* AsIn₃S₃ (space group No. 8): GGA-PBEsol cell volume per atom 27.5 Å³/atom
* CO₂ (space group No. 60), pressurized to 2 GPa: rVV10 cell volume per atom 12.4 Å³/atom [measured: CO2 (Pa-3) at ambient pressure: volume = 14.82 Å³/atom (150 K, diffraction)]
* Ba₂O₆SeZn (space group No. 225): vdW-DF3-opt2 cell volume per atom 12.9 Å³/atom
* AsIn (space group No. 205): GGA-PBEsol cell volume per atom 25.6 Å³/atom [measured: AsIn (F-43m): volume = 27.79 Å³/atom (diffraction)]